Calculated properties

formula  symmetry  system  theory  V/N [Å³ per atom]  experiment
hcp Ca  P63/mmc  started as hcp  MEAM (force field)  44  Ca (Fm-3m): volume 43.63 Å³/atom (299 K, diffraction)
orthorhombic PtNiSi₂  #31  ε_biax = -0.8% in the (100) plane  DFT-PBE  14  -
Be2TaVC2  P-6m2  +1.5% biaxial strain in the (10-10) plane  DFT-PBE  9  -
orthorhombic Pb₂HfTiO₆  #25  ε_biax = +1% in the (001) plane  DFT-PBEsol  14  -